Experimentally, CdS (greenockite, P63mc) has a bulk modulus of 62.7 GPa (single crystal, 298 K, adiabatic).
Q: What does PET-OMat-S (machine-learned potential) give for cadmium monosulfide (CdS) (P4₂/mnm)?
A: The incompressibility is 49 GPa.

Task: estimate the PET-OMat-S (machine-learned potential) result for As₂CoW (P6₃/mmc).
Answer: incompressibility 169 GPa

Q: What does r2SCAN meta-GGA give for F₆Li₂Nb (P-31m)?
A: The incompressibility is 66 GPa.

Task: estimate the DFT (PBEsol) result for Al₁₂Cr (Im-3).
Answer: incompressibility 94 GPa

Task: estimate the DFT (PBEsol) result for AgSnZr (P-62m).
Answer: incompressibility 112 GPa

Task: estimate the HISS result for Ti6C (P-31m).
Answer: incompressibility 154 GPa

Q: What does MACE-MPA-0 (machine-learned potential) give for CoPt₃Sc₄ (Pmm2) (remark: doubtful: it relaxed to a cell whose proportions differ from the given one's by over 8%)?
A: The incompressibility is 96 GPa.

Q: What does vdW-DF2 give for BiGaMg₂O₆ (R3)?
A: The incompressibility is 129 GPa.

Task: estimate the PET-MAD-S 1.6 (machine-learned potential) result for Ta2TiSiC4 (P3m1).
Answer: incompressibility 197 GPa

Q: What does DFT (PBEsol) give for Ni4HfSi3 (Cmm2)?
A: The incompressibility is 142 GPa.

Q: What does vdW-DF2 give for NiOSr₃ (Pm-3m)?
A: The incompressibility is 40 GPa.

Q: What does DFT (PBEsol) give for AlBeIrTi (F-43m)?
A: The incompressibility is 190 GPa.

Task: estimate the r2SCAN meta-GGA result for AlGaN₄Y₂ (C2/m).
Answer: incompressibility 196 GPa

Q: What does HSE06 hybrid DFT give for In₅RuSc (P4/mmm)?
A: The incompressibility is 83 GPa.

Task: estimate the MACE-MPA-0 (machine-learned potential) result for AlO₄Ru (P2₁/c).
Answer: incompressibility 176 GPa

Q: What does MACE-MPA-0 (machine-learned potential) give for GdGeSiZn₂ (P4/nmm)?
A: The incompressibility is 79 GPa.

Q: What does DFT (PBEsol) give for Fe₇Ni (Pmmm)?
A: The incompressibility is 185 GPa.

Q: What does SevenNet-0 (machine-learned potential) give for CGaOY (R-3m) (in the unit cell of YAlCO)?
A: The incompressibility is 174 GPa.

Q: What does r2SCAN meta-GGA give for Cd₅MgS₄Te₂ (P3m1)?
A: The incompressibility is 52 GPa.

Experimentally, InSe (R3m) has a bulk modulus of 34.6 GPa (the Reuss average, a lower bound, from the elastic constants).
Task: estimate the rVV10 result for indium(II) selenide (InSe) (P6₃mc).
Answer: incompressibility 28 GPa

Task: estimate the SevenNet-0 (machine-learned potential) result for Al₃MgSr (I-4m2).
Answer: incompressibility 42 GPa

Task: estimate the DFT (PBEsol) result for Cl₆NiRa (R-3m).
Answer: incompressibility 27 GPa

Task: estimate the r2SCAN+rVV10 result for GeSe2 (P41212).
Answer: incompressibility 25 GPa

Q: What does r2SCAN meta-GGA give for SeTe (P1) (remark: doubtful: it relaxed to a cell whose proportions differ from the given one's by over 8%)?
A: The incompressibility is 16 GPa.